Relaxed structures from a DFT study of interstitial Pd in Te (P3121)

They can include metastable forms and reference structures, such as a clean host or a free molecule. Learned potentials proposed many of the starting structures, and made any amorphous part.

A periodic cell (PdTe54, charge +2), relaxed in HSE06:
55
Lattice="-13.4167 0 0 -6.7084 -11.6192 0 -6.7084 3.8731 11.8911" pbc="T T T"
Te -7.245 -4.857 0.038
Te -2.908 -4.897 0.034
Te -14.008 -1.065 0.029
Te -9.477 -0.988 0.022
Te -5.077 -1.015 0.018
Te -13.946 -8.75 0.125
Te -9.689 -8.687 0.119
Te -16.836 -7.772 1.968
Te -7.76 -7.782 1.956
Te -14.628 -3.896 2.02
Te -9.794 -3.823 1.991
Te -5.541 -3.828 2.018
Te -12.237 -0.019 2.001
Te -7.757 0.025 2.021
Te -3.327 0.029 1.984
Te -12.158 -7.713 2.074
Te -18.522 -6.78 3.95
Te -16.284 -2.757 3.942
Te -11.595 -2.831 3.884
Te -14.131 -6.963 4.032
Te -9.393 -6.77 3.961
Te -7.288 -2.828 3.974
Te -13.967 0.996 3.95
Te -9.503 1.021 3.966
Te -5.028 1.016 3.965
Te -11.324 -4.902 5.855
Te -22.927 -8.798 5.986
Te -18.53 -8.827 5.961
Pd -13.837 -5.253 5.987
Te -20.725 -4.878 6.009
Te -18.461 -1.022 5.961
Te -14.002 -1.024 5.959
Te -9.525 -1.015 5.982
Te -14.048 -9.001 6.062
Te -16.388 -4.774 6.053
Te -16.824 -7.748 7.939
Te -14.642 -3.719 7.936
Te -16.702 0.043 7.91
Te -12.277 0.02 7.947
Te -12.269 -7.865 7.985
Te -21.186 -7.737 7.954
Te -19.088 -3.807 8.025
Te -9.909 -3.788 8.047
Te -7.828 -0.001 7.996
Te -18.416 1.132 9.81
Te -13.998 -6.818 9.911
Te -22.875 -6.701 9.923
Te -18.513 -6.719 9.901
Te -11.779 -2.884 9.89
Te -9.562 1.043 9.923
Te -13.981 1.055 9.9
Te -20.782 -2.82 10.011
Te -16.578 -2.578 10.272
Te -25.207 -4.964 11.875
Te -18.332 -0.984 11.874

A periodic cell (PdTe54, charge +1, net moment 1 μB), relaxed in HSE06 with forces of up to 0.18 eV/Å left:
55
Lattice="-13.4167 0 0 -6.7084 -11.6192 0 -6.7084 3.8731 11.8911" pbc="T T T"
Te -18.46 -8.803 0.03
Te -9.544 -8.778 0.021
Te -16.233 -4.893 0
Te -11.754 -4.884 0.019
Te -7.308 -4.908 0.018
Te -9.616 -1.058 0.02
Te -0.636 -1.079 0.016
Te -5.072 -1.019 0.025
Pd -15.982 -9.887 0.472
Te -7.821 -7.757 2
Te -16.75 -7.675 1.997
Te -14.513 -3.865 1.994
Te -5.571 -3.862 1.986
Te -10.038 -3.846 2.002
Te -12.332 -0.045 2.007
Te -3.313 -0.002 1.999
Te -12.129 -7.643 2.061
Te -7.85 0 2.063
Te -7.278 -2.852 3.938
Te -11.772 -2.85 3.947
Te -18.524 -6.744 4.031
Te -13.96 -6.716 3.951
Te -9.505 -6.739 3.981
Te -16.228 -2.863 3.95
Te -14.032 0.981 3.962
Te -9.577 1.003 4.021
Te -5.002 1.024 3.967
Te -14.021 -8.792 5.934
Te -11.775 -4.917 5.949
Te -22.933 -8.808 5.97
Te -18.531 -8.806 5.983
Te -20.664 -4.911 5.953
Te -16.237 -4.921 5.957
Te -14.032 -1.057 5.977
Te -18.471 -1.022 5.961
Te -9.571 -1.032 5.986
Te -21.139 -7.771 7.907
Te -16.736 -7.778 7.921
Te -12.322 -7.759 7.923
Te -14.514 -3.881 7.939
Te -10.048 -3.867 7.911
Te -18.914 -3.823 7.897
Te -16.732 0.008 7.947
Te -7.811 0.042 7.937
Te -12.291 -0.01 7.956
Te -23.042 -6.828 9.789
Te -20.62 -2.71 9.809
Te -14.023 -6.765 9.898
Te -18.42 -6.744 9.888
Te -16.225 -2.856 9.89
Te -11.727 -2.87 9.882
Te -18.462 1.014 9.895
Te -14.001 1.01 9.914
Te -9.538 1.026 9.898
Te -20.428 -4.715 11.824

A periodic cell (PdTe54), relaxed in HSE06:
55
Lattice="-13.4167 0 0 -6.7084 -11.6192 0 -6.7084 3.8731 11.8911" pbc="T T T"
Te -13.961 -8.808 0.042
Te -5.104 -8.775 0.004
Te -16.751 -7.707 1.931
Te -5.518 -3.825 1.929
Te -3.28 0.026 1.945
Te -12.232 -7.734 1.987
Te -7.785 -7.725 1.964
Te -14.501 -3.865 1.953
Te -10.007 -3.838 1.991
Te -12.249 0.007 1.956
Te -7.765 0.033 1.952
Te -18.44 -6.686 3.903
Te -13.99 -6.739 3.902
Te -9.508 -6.743 3.914
Te -11.775 -2.869 3.912
Te -16.196 -2.839 3.921
Te -7.229 -2.783 3.861
Te -13.96 1.019 3.913
Te -4.977 1.025 3.916
Te -9.488 1.083 3.859
Te -7.242 -4.834 5.843
Te -22.926 -8.776 5.928
Te -14.003 -8.782 5.919
Te -18.465 -8.734 5.909
Te -11.907 -4.967 5.88
Te -16.234 -4.878 5.933
Te -18.401 -1.008 5.929
Te -13.986 -1.021 5.926
Te -9.552 -1.011 5.872
Pd -7.931 -2.763 7.368
Te -21.198 -7.711 7.899
Te -16.737 -7.706 7.893
Te -12.278 -7.738 7.896
Te -10.259 -3.967 7.947
Te -14.491 -3.859 7.908
Te -16.669 0.036 7.909
Te -12.243 0.017 7.896
Te -7.789 0.017 7.89
Te -18.924 -3.788 7.975
Te -13.95 1.049 9.849
Te -22.921 -6.749 9.87
Te -18.444 -6.693 9.852
Te -13.98 -6.732 9.862
Te -16.183 -2.84 9.875
Te -11.879 -2.835 9.911
Te -18.398 1.034 9.861
Te -9.507 1.032 9.853
Te -20.615 -2.796 10.016
Te -16.223 -4.894 11.874
Te -18.422 -1.001 11.889
Te -13.993 -0.981 11.873
Te -9.555 -1.003 11.876
Te -20.691 2.837 11.868
Te -16.21 2.833 11.873
Te -11.733 2.874 11.854

A periodic cell (PdTe54, charge +2), relaxed in DD-RSH-CAM:
55
Lattice="-13.4167 0 0 -6.7084 -11.6192 0 -6.7084 3.8731 11.8911" pbc="T T T"
Te -7.269 -4.883 0.047
Te -2.914 -4.915 0.046
Te -14.029 -1.079 0.02
Te -9.495 -1.013 0.022
Te -5.088 -1.038 0.017
Te -13.962 -8.792 0.115
Te -9.698 -8.712 0.115
Te -16.805 -7.78 1.97
Te -7.733 -7.79 1.958
Te -14.615 -3.877 2.024
Te -9.791 -3.811 1.993
Te -5.517 -3.829 2.021
Te -12.22 -0.019 2.007
Te -7.731 0.031 2.022
Te -3.304 0.024 1.99
Te -12.125 -7.751 2.056
Te -18.53 -6.763 3.941
Te -9.414 -6.756 3.942
Te -11.596 -2.783 3.895
Te -14.106 -6.942 3.999
Te -7.291 -2.807 3.974
Te -16.3 -2.742 3.971
Te -13.982 1.006 3.962
Te -9.513 1.04 3.967
Te -5.039 1.043 3.962
Te -11.321 -4.905 5.837
Te -14.063 -9.004 6.033
Te -18.547 -8.854 5.956
Te -22.944 -8.822 5.984
Pd -13.846 -5.259 5.99
Te -20.728 -4.896 6.02
Te -18.464 -1.043 5.951
Te -14.029 -1.05 5.976
Te -9.535 -1.035 5.983
Te -16.412 -4.813 6.076
Te -16.808 -7.753 7.941
Te -16.685 0.055 7.92
Te -12.241 -7.862 7.971
Te -21.169 -7.737 7.958
Te -19.058 -3.802 8.036
Te -9.882 -3.785 8.046
Te -14.627 -3.732 7.965
Te -12.253 0.025 7.951
Te -7.809 0.021 7.99
Te -18.428 1.165 9.82
Te -14.008 -6.796 9.9
Te -22.884 -6.678 9.933
Te -18.53 -6.689 9.897
Te -11.771 -2.857 9.898
Te -13.997 1.076 9.898
Te -9.569 1.072 9.924
Te -20.814 -2.804 10.009
Te -16.55 -2.576 10.223
Te -25.22 -4.989 11.878
Te -18.357 -1.001 11.881

A periodic cell (PdTe54, charge +1, net moment 1 μB), relaxed in DD-RSH-CAM with forces of up to 0.19 eV/Å left:
55
Lattice="-13.4167 0 0 -6.7084 -11.6192 0 -6.7084 3.8731 11.8911" pbc="T T T"
Te -18.504 -8.797 0.032
Te -9.552 -8.795 0.023
Te -11.759 -4.898 0.015
Te -7.314 -4.93 0.016
Te -9.622 -1.107 0.03
Te -0.647 -1.095 0.013
Te -5.082 -1.039 0.024
Pd -16.003 -9.853 0.474
Te -7.795 -7.753 2.007
Te -16.758 -7.657 2.015
Te -14.487 -3.864 1.993
Te -5.548 -3.862 1.985
Te -10.012 -3.848 2.002
Te -12.32 -0.043 2.008
Te -7.819 -0.018 2.049
Te -3.296 0.001 2
Te -12.108 -7.644 2.057
Te -16.234 -2.849 3.948
Te -11.771 -2.835 3.949
Te -7.285 -2.834 3.936
Te -18.544 -6.708 4.044
Te -13.966 -6.696 3.951
Te -9.514 -6.716 3.984
Te -14.04 0.998 3.963
Te -9.576 0.995 4.003
Te -5.014 1.046 3.966
Te -14.041 -8.813 5.931
Te -22.938 -8.822 5.971
Te -18.544 -8.831 5.978
Te -20.683 -4.925 5.962
Te -16.243 -4.938 5.96
Te -11.789 -4.934 5.955
Te -14.042 -1.081 5.974
Te -9.582 -1.056 5.983
Te -18.48 -1.038 5.956
Te -21.118 -7.772 7.91
Te -16.725 -7.773 7.918
Te -12.302 -7.76 7.919
Te -14.492 -3.88 7.941
Te -10.034 -3.874 7.92
Te -18.885 -3.821 7.899
Te -16.711 0.01 7.944
Te -7.787 0.037 7.931
Te -12.273 -0.011 7.952
Te -23.034 -6.835 9.805
Te -20.619 -2.695 9.812
Te -18.432 -6.725 9.887
Te -14.037 -6.748 9.891
Te -16.229 -2.838 9.891
Te -11.744 -2.842 9.878
Te -18.465 1.037 9.894
Te -14.01 1.023 9.911
Te -9.545 1.046 9.891
Te -20.427 -4.735 11.82
Te -22.953 -1.035 11.888

A periodic cell (PdTe54), relaxed in DD-RSH-CAM:
55
Lattice="-13.4167 0 0 -6.7084 -11.6192 0 -6.7084 3.8731 11.8911" pbc="T T T"
Te -13.972 -8.828 0.043
Te -5.12 -8.798 0.005
Te -11.726 -4.895 -0.001
Te -16.729 -7.707 1.93
Te -5.494 -3.827 1.931
Te -3.258 0.027 1.947
Te -12.208 -7.731 1.986
Te -7.761 -7.726 1.966
Te -14.477 -3.863 1.955
Te -9.985 -3.837 1.99
Te -12.229 0.008 1.957
Te -7.743 0.031 1.954
Te -18.451 -6.667 3.901
Te -13.999 -6.718 3.899
Te -9.515 -6.724 3.911
Te -11.784 -2.851 3.91
Te -16.205 -2.82 3.921
Te -7.235 -2.77 3.862
Te -13.969 1.039 3.912
Te -4.986 1.044 3.914
Te -9.5 1.105 3.856
Te -7.255 -4.861 5.846
Te -22.938 -8.796 5.927
Te -18.478 -8.753 5.909
Te -14.016 -8.802 5.917
Te -11.921 -4.993 5.88
Te -16.245 -4.899 5.933
Te -18.411 -1.025 5.928
Te -13.997 -1.042 5.926
Te -9.561 -1.023 5.868
Pd -7.929 -2.76 7.364
Te -21.176 -7.71 7.9
Te -16.717 -7.704 7.893
Te -12.258 -7.739 7.896
Te -14.471 -3.857 7.909
Te -16.646 0.039 7.911
Te -12.221 0.018 7.896
Te -7.769 0.027 7.896
Te -10.254 -3.967 7.952
Te -18.899 -3.789 7.969
Te -13.96 1.07 9.846
Te -22.93 -6.728 9.87
Te -18.451 -6.674 9.851
Te -13.99 -6.713 9.861
Te -16.193 -2.819 9.874
Te -11.89 -2.816 9.916
Te -18.406 1.055 9.862
Te -9.516 1.056 9.854
Te -20.62 -2.787 10.016
Te -16.236 -4.914 11.875
Te -14.006 -1.002 11.874
Te -9.566 -1.026 11.876
Te -20.705 2.817 11.868
Te -16.227 2.814 11.87
Te -11.746 2.854 11.855
